Simulation summary

When intermetallic TaAg3 (Pm-3m) is calculated with PBEsol, the density ρ is 12.21 g cm⁻³, the average nearest-neighbor distance is 2.895 Å, the lattice parameter along the a axis is 4.094 Å and the average nearest-neighbor distance at the 12-coordinate Ag site is 2.895 Å. As measured, unstrained BN (cubic (β), F-43m) has a density of 3480 kg/m³, or 3.48 g/cm³. We ran PBEsol on zincblende BN ([110] axis strained uniaxially by +3%) and found that its density ρ is 3.432 g cm⁻³, its average nearest-neighbor distance is 1.560 Å, its distance from boron to the closest atom in its first coordination shell is 1.560 Å, its longest B–X distance (X = first-shell neighbor) is 1.589 Å and its average Poisson strain is -0.332 %. When the hafnium titanium nitride HfTi3N4 (P-6m2) is calculated with PBEsol, the density ρ is 7.969 g cm⁻³, the average nearest-neighbor distance is 2.135 Å, the lattice parameter along the a axis is 2.972 Å, the unit-cell parameter c is 10.30 Å and the average nearest-neighbor distance at the 6-coordinate Ti site is 2.127 Å. In the lab, RuGa (Pm-3m) shows a = 3.01 Å (diffraction). When B2 RuGa (Pm-3m) is calculated with PBEsol, the density ρ is 10.61 g cm⁻³, the average nearest-neighbor distance is 2.590 Å, the lattice parameter along the a axis is 2.990 Å and the average nearest-neighbor distance at the 8-coordinate Ga site is 2.590 Å. When La2Se3 (I-43d) is measured, the density is 6.32 g/cm³. We ran PBEsol on the lanthanum selenide La2Se3 (P-3m1) and found that its density ρ is 5.922 g cm⁻³, its average nearest-neighbor distance is 2.971 Å, its lattice parameter along the a axis is 4.821 Å, its unit-cell parameter c is 7.172 Å and its mean first-shell distance at the Se site is 3.064 Å. Measurements on unstrained CaS (oldhamite, Fm-3m) find a density of 2.589 g/cm³ (calculated from X-ray cell). We ran PBEsol on rocksalt CaS (Fm-3m) (+2.4% (001) biaxial strain) and found that its density ρ is 2.578 g cm⁻³, its average nearest-neighbor distance is 2.794 Å, its distance from sulfur to the closest atom in its first coordination shell is 2.794 Å, its longest S–X distance (X = first-shell neighbor) is 2.883 Å and its strain perpendicular to the (001) plane is -0.774 %. When the titanium tantalum germanide TiTaGe2 (P4/mmm) is calculated with r²SCAN, the density ρ is 9.652 g cm⁻³, the average nearest-neighbor distance is 2.780 Å, the lattice parameter along the a axis is 2.925 Å, the unit-cell parameter c is 7.520 Å and the average nearest-neighbor distance at the 12-coordinate Ge site is 2.839 Å. We ran PBEsol on the tantalum niobium phosphide TaNb3P4 (C2) and found that its density ρ is 7.804 g cm⁻³, its average nearest-neighbor distance is 2.515 Å, its lattice parameter along the a axis is 4.689 Å, its unit cell dimension b is 11.30 Å, its unit-cell parameter c is 4.689 Å and its ∠(a, c) of the conventional cell is 90.18 degrees. We ran PBEsol on NaLiCl2 (P4/mmm) and found that its density ρ is 2.158 g cm⁻³, its average nearest-neighbor distance is 2.686 Å, its mean Li–neighbor distance (6 nearest neighbors) is 2.687 Å and its mean Na–neighbor distance (6 nearest neighbors) is 2.687 Å. We ran PBEsol on WMoGe (R3m) and found that its density ρ is 12.52 g cm⁻³, its average nearest-neighbor distance is 2.661 Å, its lattice parameter along the a axis is 2.936 Å, its unit-cell parameter c is 18.79 Å and its average nearest-neighbor distance at the 6-coordinate Ge site is 2.713 Å. When intermetallic HfAu2Ga (Fm-3m) is calculated with PBEsol, the density ρ is 15.25 g cm⁻³, the average nearest-neighbor distance is 2.832 Å, the lattice parameter along the a axis is 6.540 Å and the average nearest-neighbor distance at the 8-coordinate Ga site is 2.832 Å. When the indium aluminum arsenide InAl2As3 (I-4m2) is calculated with PBEsol, the density ρ is 4.436 g cm⁻³, the average nearest-neighbor distance is 2.493 Å, the lattice parameter along the a axis is 4.118 Å, the unit-cell parameter c is 17.37 Å and the average nearest-neighbor distance at the 4-coordinate As site is 2.519 Å. When Al3P2N (P3m1) is calculated with PBEsol, the density ρ is 2.579 g cm⁻³, the average nearest-neighbor distance is 2.131 Å, the lattice parameter along the a axis is 3.604 Å, the unit-cell parameter c is 8.978 Å and the average nearest-neighbor distance at the 4-coordinate N site is 2.078 Å. When Al (Fm-3m) is measured, the density is 2702 kg/m³, or 2.702 g/cm³ (300 K) and a = 4.03 Å. We ran PBEsol on alpha-Al and found that its density ρ is 2.768 g cm⁻³, its average nearest-neighbor distance is 2.839 Å, its lattice parameter along the a axis is 4.015 Å and its average nearest-neighbor distance at the 12-coordinate Al site is 2.839 Å. Measurements on InAu2Ti (Fm-3m) find a = 6.527 Å (Cu2AlMn type, powder, major phase of a two-phase alloy, X-ray diffraction). When L21 InAu2Ti is calculated with PBEsol, the density ρ is 13.10 g cm⁻³, the average nearest-neighbor distance is 2.841 Å, the lattice parameter along the a axis is 6.560 Å and the average nearest-neighbor distance at the 8-coordinate Au site is 2.841 Å. We ran PBEsol on intermetallic TaW7 (Im-3m) and found that its density ρ is 19.19 g cm⁻³, its average nearest-neighbor distance is 2.742 Å, its lattice parameter along the a axis is 6.333 Å and its average nearest-neighbor distance at the 8-coordinate Ta site is 2.742 Å. We ran PBEsol on the mercury beryllium sulfide HgBeS2 (R3m) and found that its density ρ is 5.896 g cm⁻³, its average nearest-neighbor distance is 2.193 Å, its lattice parameter along the a axis is 3.732 Å, its unit-cell parameter c is 19.18 Å and its average nearest-neighbor distance at the 4-coordinate Be site is 2.188 Å. In the lab, Ta2B (tetragonal, I4/mcm) shows a density of 15.21 g/cm³ (theoretical density from lattice). When the tantalum boride Ta2B (P-3m1) is calculated with PBEsol, the density ρ is 14.47 g cm⁻³, the average nearest-neighbor distance is 2.237 Å, the lattice parameter along the a axis is 3.145 Å, the unit-cell parameter c is 4.994 Å and the average nearest-neighbor distance at the 6-coordinate B site is 2.237 Å. In experiments on unstrained Ta (cubic, Im-3m), the density is 16.6 g/cm³. We ran PBEsol on Ta (Im-3m) (-0.5% biaxial strain in the (001) plane) and found that its density ρ is 17.07 g cm⁻³, its average nearest-neighbor distance is 2.838 Å, its distance from tantalum to the closest atom in its first coordination shell is 2.838 Å, its longest Ta–X distance (X = first-shell neighbor) is 2.838 Å and its strain perpendicular to the (001) plane is 0.612 %. Experimentally, AgLa (Pm-3m) has a = 3.814 Å (CsCl type, polycrystal, 298 K, X-ray diffraction). When intermetallic AgLa (Pm-3m) is calculated with PBEsol, the density ρ is 7.748 g cm⁻³, the average nearest-neighbor distance is 3.251 Å, the lattice parameter along the a axis is 3.754 Å and the average nearest-neighbor distance at the 8-coordinate Ag site is 3.251 Å. Measurements on LaMg3 (Fm-3m) find a = 7.468 Å (BiF3 type, powder, X-ray Rietveld refinement). We ran r²SCAN on LaMg3 (Fm-3m) and found that its density ρ is 3.351 g cm⁻³, its average nearest-neighbor distance is 3.242 Å, its lattice parameter along the a axis is 7.488 Å and its average nearest-neighbor distance at the 8-coordinate Mg site is 3.242 Å. When Rb4ICl3 (Pm-3m) is calculated with PBEsol, the density ρ is 3.045 g cm⁻³, the average nearest-neighbor distance is 3.397 Å, the lattice parameter along the a axis is 6.794 Å, the mean Cl–neighbor distance (6 nearest neighbors) is 3.397 Å and the mean I–neighbor distance (6 nearest neighbors) is 3.397 Å. We ran PBEsol on the aluminum indium phosphide AlIn3P4 (P-43m) and found that its density ρ is 4.279 g cm⁻³, its average nearest-neighbor distance is 2.445 Å, its lattice parameter along the a axis is 5.771 Å, its mean In–neighbor distance (4 nearest neighbors) is 2.538 Å and its mean Al–neighbor distance (4 nearest neighbors) is 2.389 Å. When the indium aluminum phosphide InAl2P3 (P3m1) is calculated with PBEsol, the density ρ is 3.291 g cm⁻³, the average nearest-neighbor distance is 2.390 Å, the lattice parameter along the a axis is 3.962 Å, the unit-cell parameter c is 9.717 Å and the average nearest-neighbor distance at the 4-coordinate In site is 2.499 Å.